Calculated properties

Task: estimate the PBEsol result for the (001) face of α-elemental chromium (slab thickness = 8.5 Å) (remark: doubtful).
Answer: workfunction 4.20 eV
In the lab, Cr (Im-3m) shows a work function of 4.5 eV (approximate).

Q: What does AM05 give for the (101) face of tetragonal tungsten silicide (slab thickness = 9.0 Å)?
A: The workfunction is 4.91 eV.
When WSi2 (I4/mmm) is measured, the work function is 4.7 eV (300 K).

Task: estimate the SCAN result for a (001) thin film of titanium disilicide (approximately 8 Å thick, with Ta on the outermost Ti sites).
Answer: workfunction 4.22 eV

Task: estimate the PBE+D3 result for the (001) surface of rock-salt InN (Fm-3m) (7.1 Å film).
Answer: workfunction 4.33 eV

Task: estimate the LDA result for a two-dimensional (2D) nanosheet of BrFe2P (P4mm, tetragonal) (1L nanosheet) (remark: doubtful).
Answer: workfunction 5.66 eV

Task: estimate the LDA result for the (11-20) face of yttrium hypocarbide electride (slab thickness = 8.9 Å).
Answer: workfunction 2.94 eV
In experiments on Y2C (R-3m), the work function is 2.9 eV (polycrystal, photoelectron spectroscopy).

Q: What does PBE give for the (110) surface of B2 CoAl (Pm-3m) (10.0 Å film)?
A: The workfunction is 4.68 eV.

Task: estimate the PBE result for the (101) face of CuHgZr4 (P4/mmm, tetragonal) (slab thickness = 6.2 Å).
Answer: workfunction 3.41 eV

Q: What does LDA give for the (100) face of gallium(III) antimonide (I-4m2, tetragonal) (slab thickness = 8.2 Å)?
A: The workfunction is 4.75 eV.
In experiments on GaSb (F-43m), the work function is 4 eV (single crystal, (100) face, p-type).

Q: What does PBEsol give for the (001) surface of Pt2GeSi (P21) (5.4 Å film)?
A: The workfunction is 4.82 eV.

Task: estimate the r²SCAN result for the (11-20) surface of Co2AsI (P-6m2) (7.2 Å film).
Answer: workfunction 4.53 eV

Task: estimate the WC result for a (110) thin film of molybdenum (approximately 9 Å thick, with W on the outermost Mo sites).
Answer: workfunction 4.93 eV

Q: What does revPBE give for the (001) face of beta-tin elemental silicon (slab thickness = 22.4 Å)?
A: The workfunction is 4.21 eV.
In experiments on Si (Fd-3m), the work function is 4.85 eV (single crystal, (001) face, 2x1 reconstructed clean surface).

Task: estimate the r²SCAN result for the (11-20) surface of HfWC (P3m1) (6.2 Å film).
Answer: workfunction 3.41 eV

Task: estimate the r²SCAN result for the (110) face of CuIr (P4/mmm, tetragonal) (slab thickness = 7.5 Å).
Answer: workfunction 5.18 eV

Task: estimate the optB88-vdW result for the (11-20) surface of MoP (P-6m2) (9.7 Å film).
Answer: workfunction 4.81 eV

Task: estimate the PBEsol result for the (11-20) face of Cd4S3Te (R-3m, rhombohedral) (slab thickness = 9.7 Å).
Answer: workfunction 4.86 eV

Task: estimate the rev-vdW-DF2 result for a Bi_Hf center in a sheet of HfS2Se2Ti (Bi doping level: 25%) (remark: doubtful).
Answer: workfunction 5.97 eV

Task: estimate the PBE result for the (111) face of Cu3Au-type MnPt3 (slab thickness = 4.4 Å).
Answer: workfunction 5.12 eV

Q: What does PBEsol give for the (110) face of MoNW (P2/m, monoclinic) (slab thickness = 4.9 Å)?
A: The workfunction is 4.73 eV.

Q: What does PBEsol give for the (001) face of rock salt scandium monosulphide (slab thickness = 10.3 Å)?
A: The workfunction is 2.88 eV.

Q: What does BLYP give for the (111) face of fcc iridium (slab thickness = 4.5 Å)?
A: The workfunction is 5.12 eV.
In the lab, it shows a work function of 5.76 eV (fcc, single crystal, (111) face, field emission retarding potential).

Q: What does PBE+D3(BJ) give for a two-dimensional (2D) nanosheet of HfSe2Te2Zr (Pm, monoclinic) (1L nanosheet)?
A: The workfunction is 4.76 eV.

Task: estimate the PBEsol result for the (100) surface of ZrTiSn2 (Pmn21) (8.5 Å film).
Answer: workfunction 3.94 eV